Crystal	Space group	lab value	Method	Remark	Atomic volume [Å3/atom]
As4Ca5P4	C2/m	-	r2SCAN+D3(BJ)	-	23.4
Ca2N3PSnZr	Pm	-	DFT (PBEsol)	-	15.6
Na2ZnPH	P21/m	-	hybrid DFT (HSE06)	-	17.2
Co-Pt-Cu compound CoPtCu2	P4mm	-	DFT (r2SCAN)	-	12.4
Mg-Y-Cu compound MgYCu	P-62m	-	hybrid DFT (HSE06)	-	21.7
V9Cu	Cmmm	-	r2SCAN+rVV10	-	13.0
In3SbTe2	Immm	-	DFT (r2SCAN)	-	29.4
zinc indium sulfide ZnIn2S4	R3m	volume 22.90 Å³/atom (diffraction)	r2SCAN+D3(BJ)	-	22.7
YSiTe3	P-31m	-	MACE-MPA-0+D3(BJ) (machine-learned potential)	-	32.0
Ti5Pd	P4/mmm	-	DFT (r2SCAN)	-	16.7
Y-Fe-Al-Ga compound Y2FeAl5Ga	I4mm	-	DFT (r2SCAN)	doubtful	18.4
ReB2-type RuB2	P63/mmc	RuB2 (Pmmn): volume 8.97 Å³/atom (diffraction)	DFT (r2SCAN)	-	8.9
FeSb3SeTe3Y8	R-3m	-	DFT (r2SCAN)	-	28.6
Mg6SiCTe2	Fm-3m	-	PET-OMAD-S (machine-learned potential)	-	21.0
Ti-Cu-Pt-Al compound Ti4CuPt3Al8	I4/mmm	-	DFT (PBEsol)	-	14.9
Ba4SnGeO8	Pm	-	DFT (PBEsol)	-	18.2
Pt3S4SeTe	R3	-	r2SCAN+rVV10	-	20.2
V-Ni compound V5Ni	Cmmm	-	PET-OMat-S (machine-learned potential)	-	12.9
tantalum molybdenum carbide Ta4MoC4	I4/m	-	PET-OMAD-S (machine-learned potential)	-	11.7
cesium gold arsenide CsAu2As	Cmcm	-	N12	-	34.0
Ba5CaO6	C2/m	-	DFT (r2SCAN)	-	20.0
scandium molybdenum carbide ScMoC2	P6_3/mmc	-	r2SCAN+rVV10	-	11.0
yttrium indium iridium oxide Y3InIr4O14	R-3m	-	DFT (r2SCAN)	-	11.8
silver thallium sulfide AgTlS	Pnma	-	DFT (r2SCAN)	-	24.3
W-Ru-Co-Ni compound W8Ru6CoNi	Cmmm	-	SevenNet-l3i5 (machine-learned potential)	-	14.7
As3Hf8Ni4P	Cm	-	hybrid DFT (HSE06)	-	16.8
zinc cadmium mercury telluride ZnCdHg6Te8	Pm	-	DFT (PBEsol)	-	33.7
chromium boride Cr3B2	P4/mbm	-	DFT (PBEsol)	-	8.7
HgZn2S2Se	R3m	-	DFT (r2SCAN)	-	22.5
Ta-V-Pt compound TaV2Pt	Ama2	-	MACE-MPA-0 (machine-learned potential)	-	15.3
Ca3STe2	P6_3/mmc	-	r2SCAN+SOC	-	29.4
Fr3YLu2S6	C2/m	-	DFT (PBEsol)	-	27.9